Calculated properties

We ran LDA on orthorhombic WMoIrCo (Pmmm) and found that its mean atomic volume is 13.5 Å3/atom. When orthorhombic IrRh3 (Cmmm) is calculated with r2SCAN+SOC, the mean atomic volume is 13.8 Å3/atom. We ran HSE06 on tetragonal CaCdLaAg (P4mm) and found that its softest optical mode frequency at q = 0 (negative if unstable) is 66.85 cm^-1. When tetragonal CuHg2GaTe4 (I-42m) is calculated with LDA, the formation energy per atom is -0.19 eV/atom. We ran GW (G₀W₀@HSE06) on KTlS3 (Cmc21) (+2.25% shear strain between [001] and [010]) and found that its calculated smallest direct gap is 2.317 eV. When tetragonal AuAg3 (I4/mmm) (biaxially strained by -3% in the (001) plane) is calculated with LDA, the electronic DOS in a window of about ±0.2 eV centered on the Fermi energy is 0.261 states/eV per atom and the avg. Fermi velocity vF is 12.91 10⁵ m/s. When tetragonal Sc2TiInO (P4/mmm) is calculated with TM, the net magnetization is 0.12 μ_B/atom. We ran rVV10 on trigonal Hf3ZrSe8 (P-3m1) and found that its formation energy per atom is -1.29 eV/atom. We ran r2SCAN on Ti3Cu4 (I4/mmm) (+2% biaxial strain in the (001) plane, other dimensions held) and found that its mean NN distance is 2.613 Å, its d_min(Ti–first shell) is 2.640 Å and its maximum first-shell Ti–neighbour separation r_max is 3.177 Å. We ran revTPSS on BaRuPb2O6 (R-3) (on the lattice of CaRuPb2O6) and found that its electronic DOS in a window of about ±0.2 eV centered on the Fermi energy is 0.315 states/eV per atom, its spin polarisation near the Fermi level is 2.81 % and its largest atomic spin magnetic moment is 0.992 μB. We ran LDA on Ti2CSi MAX phase and found that its calculated band gap Eg is 0.00 eV. We ran r2SCAN on NaIO3 (P63) (remark: doubtful: two programs disagree under PBEsol) and found that its κL,c(300 K) is 1.602 W/(m K). We ran vdW-DF-cx on trigonal Ba3Zr2PbO9 (P-3m1) (remark: doubtful: it includes the strain energy of another functional's geometry) and found that its formation energy per atom is -3.00 eV/atom. When orthorhombic SnSi2 (Imma) (external pressure of 2 GPa) is calculated with PBEsol, the electronic DOS in a window of about ±0.2 eV centered on the Fermi energy is 0.156 states/eV per atom. When hexagonal CsS (P-6m2) is calculated with PET-OMAD-S (machine-learned potential), the mean atomic volume is 37.0 Å3/atom. When CsS (Immm) is measured, the volume is 43.97 Å³/atom (diffraction). When CaPt3Al2 (P6/mmm) is calculated with RPA@r2SCAN, the formation energy per atom is -1.04 eV/atom. We ran rMS-RPBEl on orthorhombic Ba4SbCl5 (Immm) and found that its mean atomic volume is 40.5 Å3/atom. We ran BLYP+U on cubic CuGaC4N4 (P-43m) and found that its calculated band gap Eg is 4.00 eV. When tetragonal Li5PS (P4/mmm) (+1.6% strain along [001], no Poisson relaxation) is calculated with PBEsol, the static k value is 15.1. When Li2Hg2PSb (R3m) is calculated with r2SCAN (remark: without LO-TO splitting), the ω_max(Γ) is 294 cm^-1. We ran LDA+U on hexagonal delafossite YCuO2 and found that its calculated band gap Eg is 3.48 eV. In the lab, YCuO2 (phase not stated) shows an optical gap of 3.5 eV. We ran HSE06 on monoclinic GePbSi2C3Sn (Cm) and found that its mean atomic volume is 15.7 Å3/atom. When monoclinic LuScHf2Ge8 (Cm) is calculated with HSE12s, the electronic DOS in a window of about ±0.4 eV centered on the Fermi energy is 0.248 states/eV per atom. When rhombohedral CaMnSi2O6 (R-3) (-3% strain along [11-20], no Poisson relaxation) is calculated with r2SCAN, the calculated band gap Eg is 1.56 eV. We ran HSE06 on ZrSnTe4 (I-4) (on the lattice of TiSnTe4) and found that its calculated band gap Eg is 0.74 eV. When tetragonal BaAgSn3 (I4mm) is calculated with HSE06 (remark: without LO-TO splitting), the ω_max(Γ) is 165 cm^-1. When trigonal ScPd2Zn2 (P-3m1) is calculated with SCAN+rVV10 (remark: doubtful: the cell isn't fully relaxed), the formation energy per atom is -0.56 eV/atom. When monoclinic MgZnHfTiN4 (P2/m) is calculated with LDA (VWN), the average electron effective mass is 0.49 m_e. We ran PET-MAD-S 1.6 (machine-learned potential) on AgRhCuSi (F-43m) and found that its C11 is 167.3 GPa, its C12 is 167.7 GPa and its C44 is 45.85 GPa. When orthorhombic TaNiCo2Cu2 (Imm2) is calculated with r2SCAN, the mean nearest-neighbour (NN) distance of cobalt for a coordination number of 6 is 2.329 Å. We ran PBEsol on tetragonal SrAg2Si2 (I4/mmm) (cell parameters taken from SrAg2Zn2) and found that its electronic DOS in a window of about ±0.2 eV centered on the Fermi energy is 0.332 states/eV per atom, its directionally averaged bare plasma frequency is 5.367 eV, its in-plane Drude plasma frequency is 4.884 eV, its Drude ħω_p (c-axis component) is 6.221 eV, its orientationally averaged ρλ figure of merit is 14.35 10⁻¹⁶ Ω m² and its resistivity–mean free path product in the basal plane is 17.02 10⁻¹⁶ Ω m². We ran PET-MAD-S 1.6 (machine-learned potential) on BaCuP (P63/mmc) and found that its softest optical mode frequency at q = 0 (negative if unstable) is 73.92 cm^-1.